{"compound": "AgSrO2", "space_group": "C2/m", "method": "r2SCAN", "largest atom-resolved magnetic moment [μ_B]": 0.39}
{"compound": "VCuRb2Cl6", "space_group": "C2/m", "method": "r2SCAN+rVV10", "largest atom-resolved magnetic moment [μ_B]": 1.82, "magnetisation μ0M [T]": 0.00}
{"compound": "AlCo3Y2", "space_group": "P63/mmc", "system": "double counting: fixed, kelvin: 600", "method": "PBEsol+DMFT at 600 K with a fixed double counting, paramagnetic", "calculated paramagnetic-phase band gap from dynamical mean-field theory [eV]": 0.0, "m*/m_DFT from DMFT": 1.7, "DMFT Sommerfeld coefficient Cel/T per formula unit [mJ/(mol K²)]": 34.5, "largest PM-state long-lived site magnetic moment along one axis calculated with DMFT [μ_B]": 0.5, "maximum instantaneous local moment along a single axis (DMFT) [μ_B]": 1.53}
{"compound": "Fe(OH)2", "space_group": "Cc", "method": "r2SCAN+rVV10", "heat of formation [eV/atom]": -1.13, "observed": "Fe(OH)2 (amorphous): formation enthalpy -569 kJ/mol, or -1.179 eV/atom"}
{"compound": "Rh3Te", "space_group": "P4/nmm", "method": "PBE", "heat of formation [eV/atom]": -0.10}
{"compound": "Cr2NiO4", "space_group": "Imma", "method": "r2SCAN+U", "remark": "the magnetic order is undecided", "largest atom-resolved magnetic moment [μ_B]": 2.43, "magnetisation μ0M [T]": 0.16, "E(lowest non-FM order) − E(FM) [meV per magnetic atom]": -50, "observed": "Cr2NiO4 (Fddd): ordered moment 1.83 μB (for Ni, 2 K, neutron powder diffraction); Cr2NiO4 (spinel): saturation moment per atom 0.0471 μB (4.2 K, at 10 kOe)"}
{"compound": "ZnLaSb2", "space_group": "P4/nmm", "method": "r2SCAN", "B0 [GPa]": 55}
{"compound": "KSc(SO4)2", "space_group": "P-3m1", "method": "PBE0", "calculated minimum vertical gap between the valence and conduction bands [eV]": 7.02}